First-principles data

Calculations on Pt3 S6 Se2 Ti1 (No. 156) (+2.4% biaxial strain in (0001), no Poisson relaxation) with PBE+D3(BJ) (remark: doubtful) yield a near-Fermi-level density of states (DOS, window half-width ≈ 0.4 eV) of 0.237 states/eV per atom.
As measured, BAs (F-43m) at ambient pressure has a volume of 13.63 Å³/atom (diffraction). Calculations on zinc-blende BAs (under an applied pressure of 3 GPa) with MS2 yield a V/N of 13.4 Å^3/atom.
Calculations on Mg3 O4 Zn1 (No. 221) (-0.8% isotropic strain within the (001) plane) with DFT-PBE yield a crystallographic density Dx of 4.348 g/cm3, a mean nearest-neighbour (NN) spacing of 2.119 Å, a d_min(O–first shell) of 2.119 Å, a distance from O to its farthest first-shell neighbor of 2.150 Å and an out-of-plane strain ε⊥ for the (001) orientation of 0.657 %.
With DFT (LDA), we obtain for W2Mo (Cmme) a near-Fermi-level density of states (DOS, window half-width ≈ 0.2 eV) of 0.537 states/eV per atom.
With rigid-ion Morse (force field), we obtain for Mg5 O7 Zn2 (No. 12) a B0 of 174 GPa.
With DFT-PBE, we obtain for LaYO3 (P3m1) (+2.4% biaxial strain in the (0001) plane, other dimensions held) a lowest Γ-point phonon frequency excluding acoustic modes (imaginary reported as negative) of 105.5 cm^-1, an average ε∞ of 4.599 and a mean long-wavelength refractive index of 2.145.
Calculations on P3 Sn1 (No. 166) (under an applied pressure of 4 GPa) with PET-MAD-S 1.6 (machine-learned potential) (remark: without LO-TO splitting) yield a highest phonon wavenumber at q = 0 (without LO–TO splitting) of 394 cm^-1.
In the lab, O4 Si1 Zr1 (tetragonal, I41/amd) shows a static permittivity of 12. With DFT-PBEsol, we obtain for O4 Si1 Zr1 (No. 65) a static relative permittivity of 27.9.
With MACE-MPA-0 (machine-learned potential), we obtain for In2 N3 Sc1 (No. 36) ([001] axis strained uniaxially by +0.5%) a V/N of 15.7 Å^3/atom.
Calculations on Ag1 Cu1 Ir1 Pt1 (No. 156) with MACE-MPA-0 (machine-learned potential) yield a heat of formation of 0.15 eV per atom.
With MEAM (force field), we obtain for Pd3Ni5 (P2/m) (+1.5% shear strain between [100] and [010]) an E_strain of 0.707 meV per atom and a shearing stress (τ) of 1.196 GPa.
With DFT (LDA), we obtain for PbCdTe2 (R-3m) (-1.2% uniaxial strain along [0001]) a V/N of 29.0 Å^3/atom.
With DFT-PBE, we obtain for AlCNi3 (Pm-3m) (on the lattice of MgCNi3) a B0 of 171 GPa.
With DFT-PBE, we obtain for Ca2 Hf1 O6 Ru1 (No. 12) a heat of formation of -2.53 eV per atom.
Calculations on Hg1 Pb1 S1 Se1 (No. 25) with DFT-PBE (remark: doubtful) yield a near-Fermi-level density of states (DOS, window half-width ≈ 0.2 eV) of 0.104 states/eV per atom.
With PET-OMat-S (machine-learned potential), we obtain for Ga2AlN3 (P-3m1) (on the lattice of Sc2AlN3) an elastic stiffness c44 of 69.88 GPa.
With DFT-PBEsol, we obtain for Ga2 Nb1 Sb2 Sc1 (No. 38) a distance from Nb to its farthest first-shell neighbor of 2.906 Å.
With DFT-PBEsol, we obtain for Co1 Mg1 O2 (No. 26) (-0.75% isotropic strain within the (001) plane) a distance from O to its farthest first-shell neighbor of 1.982 Å and an out-of-plane strain ε⊥ for the (001) orientation of 0.864 %.
Calculations on S4 Sn1 Ti1 (No. 82) ([001] axis strained uniaxially by +3%) with DFT-PBEsol yield a calculated smallest direct gap of 1.106 eV.
With DFT-PBEsol, we obtain for Pb3 S2 Se1 (No. 139) a lowest Γ-point phonon frequency excluding acoustic modes (imaginary reported as negative) of 29.36 cm^-1.
Calculations on N8 Nb5 Ta3 (No. 156) (-1.5% isotropic strain within the (0001) plane) with DFT-r2SCAN yield an out-of-plane strain ε⊥ for the (0001) orientation of 0.543 %.
With vdW-DF-cx, we obtain for ZrMoCN (P3m1) (+2.25% shear strain between [11-20] and [1-100]) a near-Fermi-level density of states (DOS, window half-width ≈ 0.2 eV) of 0.701 states/eV per atom, an average vF of 3.192 10⁵ m/s, an E_strain of 2.744 meV per atom and a shearing stress (τ) of 3.362 GPa.
Calculations on Au1 Ge1 Sc1 (No. 186) (+3% biaxial strain in (11-20), no Poisson relaxation) with SCAN (remark: doubtful: the average over energy may be far from the value at the Fermi level itself, and can even change the other way) yield a near-Fermi-level density of states (DOS, window half-width ≈ 0.2 eV) of 0.365 states/eV per atom.
As measured, SiO2 (P42/mnm) has a = 4.18, c = 2.668 Å (stishovite) and a density of 4.3 g/cm³ (stishovite). With DFT-PBEsol, we obtain for stishovite (SiO2) a lattice parameter a of 4.187 Å, a lattice constant c of 2.676 Å, a crystallographic density Dx of 4.253 g/cm3 and a mean nearest-neighbour (NN) spacing of 1.763 Å.